DFT results

| Formula | Space group | Case | Method | Remark | Result | measured |
|---|---|---|---|---|---|---|
| Al2SSe2 | I41md | - | mTASK | - | theoretical widest band gap in the vicinity of the Fermi level 4.399 eV; theoretical HOMO-LUMO gap 4.399 eV | - |
| potassium rhenium chloride KReCl6 | Fm-3m | - | r2SCAN meta-GGA | - | atomic volume 40 Å^3/atom | - |
| In3Ga4AsSb6 | P1 | neutral Ga-on-In antisite (site 3 of 3), 28-atom cell, from the pure elements | PET-OMAD-S (machine-learned potential) | - | defect formation energy -0.1 eV | - |
| Ba2CaS3 | P-3m1 | As substituting for S (next to 3 Ba and 3 Ca), 1 in 12 | HSE06 hybrid DFT | doubtful | theoretical widest band gap in the vicinity of the Fermi level 1.080 eV | - |
| α-WB | I41/amd | (100)-oriented surface, 7.8 Å film | PET-MAD-S 1.6 (machine-learned potential) | - | surface energy γ 3.7 J m-2 | - |
| Sc8Se3S4 | C2/m | P substituting for S (P_S) (site 3 of 3), 1 in 8 | PET-OMAD-S (machine-learned potential) | - | substitution energy 0.7 eV | - |
| Sc4SbTe3 | C2/m | - | r2SCAN+D3(BJ)+SOC | - | density of states within about 0.4 eV of the Fermi energy 0.685 states/eV per atom | - |
| zirconium titanium selenide ZrTiSe4 | P2/m | - | MS-B86bl | - | density of states within about 0.4 eV of the Fermi energy 0.182 states/eV per atom | - |
| CaO4Cl2 | - | sheet | HISS | - | VBM depth below vacuum 6.5 eV | - |
| tantalum vanadium nitride Ta3VN3 | Fmm2 | - | GGA-PBEsol | - | atomic volume 11 Å^3/atom | - |
| InClBr2 | C2 | neutral antisite Br on the Cl sublattice (Br_Cl), 32-atom cell, from the pure elements | PBEsol+D3(BJ) | doubtful: it includes the strain energy of another functional's geometry | defect formation energy 0.2 eV | - |
| ceria (CeO2) | - | H substituting for O (H_O), 1 in 32 | GGA-PBEsol | - | substitution energy 3.4 eV | - |
| BaSrSnO4 | Cmcm | La substituting for Sr, 1 in 6 | optB88-vdW | doubtful: it includes the strain energy of another functional's geometry | substitution energy -0.2 eV | - |
| Cu2V2O7 | Fdd2 | (010) surface, 15.2 Å film | PBEsol+DMFT | not the ground state | maximum long-time d-shell magnetic moment in the paramagnetic phase 0.919 Bohr magnetons; largest equal-time local magnetic moment of any d shell 0.981 Bohr magnetons | - |
| IrSiTe | P21/c | (100) surface, 11.5 Å film | revTPSS | doubtful: it includes the strain energy of another functional's geometry | surface energy γ 0.9 J m-2 | - |
| Ba2SrB2O6 | C2/m | - | r2SCAN+D3(BJ) | - | effective mass of electrons 0.65 m₀ | - |
| tungsten sulfide WS2 | Pmn21 | - | PET-MAD-S 1.6 (machine-learned potential) | doubtful: it includes the strain energy of another functional's geometry | ΔEf -0.8 eV atom⁻¹ | WS2 (P63/mmc): formation enthalpy = -259.4 kJ/mol (thermochemical tables) |
| zirconium selenide ZrSe3 | P21/m | Sn substituting for Se (Sn_Se) (site 2 of 3), 1 in 24 | rVV10 | - | density of states within about 0.4 eV of the Fermi energy 0.141 states/eV per atom | - |
| Ba2CuGe2O7 | P-421m | (100)-oriented surface, 4.2 Å film | r2SCAN meta-GGA | - | total magnetic moment per atom 0.1 Bohr magnetons per atom | - |
| Sn2Si3C2Ge3 | C2 | In substituting for Sn (In_Sn), 1 in 6 | r2SCAN meta-GGA | - | substitution energy 0.3 eV | - |
| lanthanum chromium iridium phosphide La2CrIr3P4 | P-4m2 | neutral antisite Cr on the P sublattice (Cr_P) (site 1 of 3), 30-atom cell, from the pure elements | r2SCAN meta-GGA | not the ground state | defect formation energy 2.1 eV | - |
| La5NS4 | I4/mmm | (110)-oriented surface, 11.5 Å film | HISS | - | vacuum work function 1.7 eV | - |
| Cr4Al5 intermetallic | I4/mmm | - | r2SCAN meta-GGA | - | total magnetic moment per atom 1.3 Bohr magnetons per atom | - |
| SrYAu2Al2 intermetallic | Pmn21 | - | r2SCAN+rVV10 | - | density of states within about 0.4 eV of the Fermi energy 0.521 states/eV per atom | - |